DFT results

formula & symmetry & system & theory & remark & result & experiment \\
\hline
Ta$_{2}$MoPd & Fm$\bar{3}$m & in the Hf$_{2}$MoPd lattice & r²SCAN & - & calculated band gap 0.00 eV & - \\
NiCo & Pm$\bar{3}$m & - & r²SCAN+rVV10 & - & DOS within ~0.2 eV of E$_{F}$ 1.108 states/eV per atom; avg. Fermi velocity v$_{F}$ 3.693 10⁵ m/s; spin polarization ratio near the Fermi energy -73.47 %; maximum local spin moment 1.981 Bohr magnetons & NiCo (Fm-3m): ordered moment 1.8 μB (for Co, neutron diffraction) \\
AgCuHgPbTe$_{4}$ & I$\bar{4}$ & - & PET-OMat-S (machine-learned potential) & - & lowest zone-center optical phonon frequency (negative if imaginary) 30.60 cm⁻¹ & - \\
Cs$_{2}$GeCl$_{5}$I & I4mm & - & r²SCAN & - & effective mass of electrons 0.55 m_e & - \\
HfMo$_{2}$O$_{8}$ & P$\bar{3}$m1 & - & HSE06+D3 & without LO-TO splitting & maximum zone-center phonon frequency (no LO-TO splitting) 1054 cm⁻¹ & - \\
Sb2Te3 & C2/m & - & MACE-MPA-0+D3(BJ) (machine-learned potential) & - & atomic volume 31.5 Å3/atom & Sb2Te3 (R-3m): volume 31.97 Å³/atom (302 K, diffraction) \\
BiTaO$_{4}$ & Pnc2 & - & sX-LDA & - & calculated band gap 4.15 eV & BiTaO4 (P-1): band gap 3.06 eV (powder, UV-vis diffuse reflectance) \\
BaSrSe2O6 & R-3 & - & HSE06 & - & calculated band gap 5.66 eV & - \\
SrCuP & P6$_{3}$/mmc & - & HSEsol & without LO-TO splitting & maximum zone-center phonon frequency (no LO-TO splitting) 275 cm⁻¹ & - \\
Al6P2AsSb3 & P3m1 & -3% biaxial strain in the (11-20) plane & PBEsol & without LO-TO splitting & maximum zone-center phonon frequency (no LO-TO splitting) 438 cm⁻¹ & - \\
InFeB$_{2}$O$_{6}$ & R$\bar{3}$ & - & r²SCAN+SOC & not the ground state & total magnetic moment per atom 0.50 Bohr magnetons per atom & - \\
W3Mo5 & P4/mmm & - & MACE-MPA-0 (machine-learned potential) & - & formation energy from the elements 0.00 eV/atom & - \\
NaPrSe2 & R-3m & - & HSE06 & - & calculated band gap 0.00 eV & - \\
ZrMoPt$_{4}$ & Pmmm & - & r²SCAN & - & atomic volume 16.0 Å3/atom & - \\
AgAsCO & P2$_{1}$/m & - & r²SCAN & doubtful: it includes the strain energy of another functional's geometry & formation energy from the elements -0.07 eV/atom & - \\
MgGe$_{2}$S$_{2}$Se & Immm & - & PBEsol & - & calculated minimum direct band gap 0.849 eV & - \\
SrNiSn2Si & I4mm & - & HSE06 & - & bulk elastic modulus 74 GPa & - \\
Ba$_{3}$Y$_{4}$O$_{9}$ & R$\bar{3}$ & in the Ba$_{3}$In$_{4}$O$_{9}$ lattice & r²SCAN & - & calculated minimum direct band gap 4.544 eV & unstrained Ba3Y4O9 (R3): band gap 5.59 eV (powder, diffuse reflectance) \\
BaNiO2 & Cmcm, No. 63 & - & LDA & without LO-TO splitting & maximum zone-center phonon frequency (no LO-TO splitting) 607 cm⁻¹ & - \\
AuAsS$_{2}$ & Pm & - & r²SCAN+D3(BJ) & - & formation energy from the elements -0.05 eV/atom & - \\
TiNi5Al4 & P4/mmm & - & PBEsol & - & lowest zone-center optical phonon frequency (negative if imaginary) 87.89 cm⁻¹ & - \\
Sc2GaAlN4 & C2/m & - & LDA & - & hole conductivity effective mass (directional harmonic mean) 0.568 m_e & - \\
scheelite-type YVO$_{4}$ & - & - & MS2 & - & calculated minimum direct band gap 3.267 eV & YVO4 (zircon, I41/amd): band gap 3.8 eV (single crystal, optical absorption and reflectance) \\
YAlO$_{2}$S & P4mm & - & PBEsol & - & lowest zone-center optical phonon frequency (negative if imaginary) 206.2 cm⁻¹; ε$_{∞}$ (isotropic average) 4.668; long-wavelength index of refraction (isotropic average) 2.160; n$_{e}$ − n$_{o}$ -0.013 & - \\
SiH$_{3}$Br & Cmc2$_{1}$ & at a pressure of 4 GPa & r²SCAN+D3(BJ) & - & atomic volume 13.5 Å3/atom & - \\
ordered Sn$_{0.5}$Si$_{0.5}$O$_{2}$ & P$\bar{4}$2$_{1}$m & - & r²SCAN & doubtful & lattice thermal conductivity κ$_{L}$ along c at room temperature 18.69 W m⁻¹ K⁻¹ & - \\
montroydite (HgO) & - & shear strain of +1.12% between the [100] and [001] directions & LDA & - & calculated minimum direct band gap 1.467 eV & - \\
LaPd$_{2}$PtAuAg & Cm & - & LDA & - & DOS within ~0.4 eV of E$_{F}$ 0.521 states/eV per atom & - \\
YNaSSe & Cmmm & - & LDA & - & calculated band gap 1.44 eV & - \\
TiGeO4 & I-4m2 & - & PBEsol & - & calculated band gap 2.51 eV & - \\
LiAl$_{2}$NbO$_{6}$ & R3 & - & evGW@r²SCAN & - & calculated band gap 6.58 eV & - \\
NaRhTe$_{2}$ & R$\bar{3}$m & - & LDA & - & C$_{33}$ 48.17 GPa; C$_{44}$ 17.51 GPa; Poisson's ratio (Voigt–Reuss–Hill average) 0.292; v$_{L}$ (polycrystal) 3.463 km/s; transverse sound velocity v$_{t}$ of the polycrystalline aggregate 1.878 km/s; elastic Debye temperature θ$_{D}$ 216.1 K & - \\